Computed values

Calculations on cubic perovskite strontium ferrate(IV) (Pm-3m, no. 221) (biaxially strained by +2% in the (111) plane, cell otherwise fixed) with PBEsol+DMFT yield a computed energy band gap of 0.00 eV. Experimentally, SrFeO3 (Pm-3m) has a band gap of 0.0 eV (film, ellipsometry).
With PBEsol+SOC, we obtain for cadmium manganese silicide (CdMnSi) (P4/nmm, no. 129) (lattice parameters set to MgMnSi values) a computed energy band gap of 0.00 eV.
With GLLB-SC, we obtain for Cd5Mg3S7Te (Cm, no. 8) a computed energy band gap of 2.77 eV.
Calculations on sodium indium fluoride (Na5InF8) (R-3m, no. 166) (R-3m symmetry prior to optimization) with rSCAN yield a computed energy band gap of 5.29 eV.
Calculations on magnesium zinc oxide (MgZn2O3) (I-4m2, no. 119) with GW (G₀W₀@PBE) yield a computed energy band gap of 2.98 eV. When MgZn2O3 (alloy, P63mc) is measured, the band gap is 3.99 eV (film, optical transmission).
With HSE06, we obtain for LuAgP2 (P4/nmm) a computed energy band gap of 0.00 eV.
Calculations on strontium copper zirconium selenide (Sr2Cu2ZrSe5) (C2/m, no. 12) with HSE06 yield a computed energy band gap of 0.70 eV.
With r2SCAN, we obtain for MnGa4 intermetallic (Im-3m, no. 229) (biaxially strained by +2% in the (110) plane, cell otherwise fixed) (remark: not the ground state) a computed energy band gap of 0.00 eV. When unstrained MnGa4 (Im-3m) is measured, the band gap is 0 eV (a metal, no gap).
With r2SCAN, we obtain for BaPbTi2O6 (Amm2) (+2.4% uniaxial strain along [010]) a computed energy band gap of 2.84 eV.
Calculations on gold(III) chloride (AuCl3) (P21/c, no. 14) (+2.25% isotropic strain within the (001) plane) with evGW0@r2SCAN yield a computed energy band gap of 3.61 eV.
Calculations on Nb4CoPt3Al4 intermetallic (Pm, no. 6) with PBEsol yield a computed energy band gap of 0.00 eV.
With DD-RSH-CAM, we obtain for SrMnTeO6 (P312, no. 149) a computed energy band gap of 5.08 eV.
Calculations on CCl3F (Pnma, no. 62) with PBEsol+D3(BJ) yield a computed energy band gap of 4.62 eV.
Calculations on bismuth sulfide (Bi3S4) (R-3m, no. 166) (biaxially strained by +1.6% in the (0001) plane, cell otherwise fixed) with HISS yield a computed energy band gap of 0.00 eV.
Calculations on Sr2Au3Ag4 intermetallic (Fmmm, no. 69) ([001] axis strained uniaxially by +1.5%) with HISS yield a computed energy band gap of 0.00 eV.
Calculations on Y2IrZn intermetallic (P4/mmm, no. 123) with PBEsol yield a computed energy band gap of 0.00 eV.
With HSE06, we obtain for strontium vanadium oxide (SrVO3) (P21/m, no. 11) a computed energy band gap of 2.47 eV.
With r2SCAN, we obtain for AgCu2Al4 intermetallic (R-3m, no. 166) a computed energy band gap of 0.00 eV.
Calculations on magnesium zinc sulfide (MgZnS2) (Cc, no. 9) with HSEsol yield a computed energy band gap of 3.69 eV.
With sX-LDA, we obtain for C4H5N3O2 (P1) (at 6 GPa) a computed energy band gap of 2.38 eV.
With PBEsol+DMFT, we obtain for Mn4Se3S (P-43m, no. 215) (lattice parameters set to Mg4Se3S values) a computed energy band gap of 1.42 eV.
With HSE06+D3(BJ), we obtain for molybdenum niobium tin sulfide (Mo2NbSnS8) (Amm2, no. 38) (under uniaxial strain of -2.4% in the [001] direction, other dimensions fixed) a computed energy band gap of 0.00 eV.
With LDA, we obtain for indium telluride (In7Te) (Fm-3m, no. 225) (under uniaxial strain of +1.5% in the [110] direction, other dimensions fixed) a computed energy band gap of 0.00 eV.
Calculations on Co2Pd2Ni3 (Cm) with HSE06 yield a computed energy band gap of 0.00 eV.